Computed values

crystal & symmetry & theory & volume per atom [Å^3/atom] & experiment \\
\hline
rock-salt rubidium fluoride & No. 225 & B3LYP & 23.6 & volume = 22.43 Å³/atom (diffraction) \\